Experiment gives Sc (P63/mmc) a volume of 24.97 Å³/atom (diffraction). With DFT (PBEsol), we obtain for hcp scandium [P63/mmc] a V/N of 23.6 Å³/atom.
Calculations on NiPtSe2 [R3m] with PBE+D3(BJ) yield a V/N of 17.7 Å³/atom.
Measurements on ZnTe (F-43m) find a volume of 28.22 Å³/atom (diffraction). With Stillinger-Weber (force field), we obtain for zinc telluride a V/N of 28.4 Å³/atom.
Experimentally, LaTe2 (P4/nmm) has a volume of 31.74 Å³/atom (diffraction). With PBE+D3(BJ), we obtain for lanthanum ditelluride [P4/nmm] a V/N of 30.9 Å³/atom.